Simulation summary

| compound | symmetry | case | theory | remark | result | experiment |
|---|---|---|---|---|---|---|
| KTaO3 | Pm-3m, cubic | +1.2% shear deformation between [001] and [110] | DFT-PBEsol | without LO-TO splitting | highest zone-center phonon frequency 533 cm⁻¹ | unstrained KTaO3 (Pm-3m): highest zone-centre phonon 543 cm⁻¹ (powder, 300 K, infrared reflectivity) |
| Si5C | P3m1, trigonal | fixed Ge5C cell | DFT-HSE06 | - | lowest optical phonon at the zone centre (negative if imaginary) 122.0 cm⁻¹ | - |
| Co3PdC | Pm-3m, cubic | - | MACE-MPA-0 (machine-learned potential) | - | lowest optical phonon at the zone centre (negative if imaginary) 59.47 cm⁻¹ | - |
| TiMo2S5Se | P3m1, trigonal | - | DFT-PBEsol | - | density of states within about 0.2 eV of the Fermi level 0.203 states/eV per atom | - |
| Rb2NaInI4 | P2/m, monoclinic | under biaxial strain of +0.75% in the (100) plane | DFT-HSE06 | - | calculated band gap 3.5 eV | - |
| TiMo2 | Cmmm, orthorhombic | - | HISS | - | calculated band gap 0.0 eV | - |
| MgLa2SnO6 | R-3, rhombohedral | uniaxially strained by +2.4% along [0001], zero transverse strain | HISS | - | calculated smallest direct gap 7.295 eV; energy relative to the unstrained cell 5.850 meV/atom; uniaxial stress, positive in tension 5.949 GPa | - |
| YAu | Cmcm, orthorhombic | - | DFT-HSE06 | - | volume 24 Å³ per atom | YAu (Pm-3m): volume 22.54 Å³/atom (diffraction) |
| KO | P-6m2 | - | DFT-HSE06 | - | calculated band gap 3.6 eV | - |
| In2GaAlAs4 | Cm | on the lattice of In2GaAlSb4 | DFT-r2SCAN | without LO-TO splitting | highest zone-center phonon frequency 264 cm⁻¹ | - |
| RhPt2Ga2 | P-3m1 | - | DFT (LDA) | - | density of states within about 0.2 eV of the Fermi level 0.206 states/eV per atom; shear modulus (Hill average) 64.69 GPa; Young's modulus (Hill average) 174.7 GPa; elastic constant C11 287.2 GPa; elastic constant C12 151.4 GPa; elastic constant C13 147.3 GPa | - |
| MgZnO2 | R3m, rhombohedral | - | DD-RSH-CAM | - | calculated band gap 5.0 eV | Mg0.5Zn0.5O (alloy): band gap 4.5 eV (film, metastable solid solution) |
| Au2C | P63/mmc, hexagonal | - | DFT (LDA) | - | volume 14 Å³ per atom | - |
| Na2MgSnSe4 | I-4 | - | MACE-MPA-0 (machine-learned potential) | doubtful: it relaxed to a cell whose proportions differ from the given one's by over 8% | lowest optical phonon at the zone centre (negative if imaginary) 49.38 cm⁻¹ | - |
| BaCaSr4In2O2 | I4/mmm | - | DFT (LDA) | doubtful: the cell and its end members may not have kept one structure | energy of mixing from BaSr2InO and CaSr2InO in the P4/mmm structure 13.70 meV/atom | - |
| NbBSe | R-3m, rhombohedral | uniaxial strain ε = -0.75% along [1-100] | r2SCAN+D3(BJ) | - | volume 15 Å³ per atom | - |
| La3AuS6 | P-1, triclinic | -3.6% equibiaxial strain in (001), other strain components zero | PET-OMat-S (machine-learned potential) | without LO-TO splitting | highest zone-center phonon frequency 363 cm⁻¹ | - |
| CsLaIn2I6 | R3, rhombohedral | under biaxial strain of -0.8% in the (0001) plane | DFT-HSE06 | - | calculated band gap 2.9 eV | - |
| Cs2AgAs | Cmcm, orthorhombic | under biaxial strain of +4.5% in the (001) plane | MGGAC | - | calculated smallest direct gap 1.589 eV | - |
| HgGaAlS3Se | P1, triclinic | - | DFT-PBEsol | - | mean electron effective mass 0.19 electron masses | - |
| ferroelectric LiNbO3 | - | - | revPBE0 | - | calculated smallest direct gap 5.932 eV | smallest direct gap 4.12 eV (optical absorption) |
| pyrochlore Lu2Ti2O7 | Fd-3m, cubic | under biaxial strain of -0.5% in the (001) plane | DFT-r2SCAN | without LO-TO splitting | highest zone-center phonon frequency 810 cm⁻¹ | - |
| Mg2ZnO3 | P3m1, trigonal | pressurized to 3 GPa | DFT-r2SCAN | - | lattice constant a 3.248 Å; lattice constant c 15.16 Å; density 3.883 g/cm³; mean distance to the nearest neighbour 1.956 Å; shortest distance from Mg to its first shell of neighbours 1.945 Å; longest distance from Mg to its first shell of neighbours 1.973 Å | - |
| CuInSn | F-43m, cubic | - | DFT-r2SCAN | - | lattice constant a 6.351 Å; density 7.702 g/cm³; mean distance to the nearest neighbour 2.750 Å; shortest distance from Sn to another atom 2.750 Å | - |